chalcopyrite MgSiP2, Zn at the Si position, 1 in every 16 substituted by hybrid DFT (HSE06) -> computed maximum bandgap in the neighbourhood of the Fermi energy 1.577 eV [measured: undoped MgSiP2 (I-42d): band gap = 2.2 eV]
NiTaB [Cmcm, No. 63] by WC -> volume 10.9 Å³/atom